compound & space group & functional & result & observed \\
\hline
cementite (triiron carbide) & Pnma & rVV10 & bulk modulus B 204 GPa & bulk modulus = 161 GPa (cementite, single crystal, 300 K, paramagnetic, equation-of-state fit, single-crystal X-ray diffraction) \\
orthorhombic antimony(III) selenide & Pnma & PBE0 & atomic volume 29.5 A^3/atom & volume = 27.09 Å³/atom (diffraction) \\